DFT results

Q: What does LDA give for trigonal elemental selenium (ε = -4.5% along [1$\bar{1}$00], all other strain components zero)?
A: The calculated smallest direct gap is 0.231 eV.
Experimentally, unstrained Se (P3221) has a smallest direct gap of 1.95 eV (at an unstated temperature).

Q: What does B3LYP give for zinc-blende CdTe [F-43m] (+2% biaxial strain in the (111) plane, other dimensions held)?
A: The calculated smallest direct gap is 1.450 eV.
Experimentally, unstrained CdTe (F-43m) has a band gap of 1.4 eV (298 K, direct).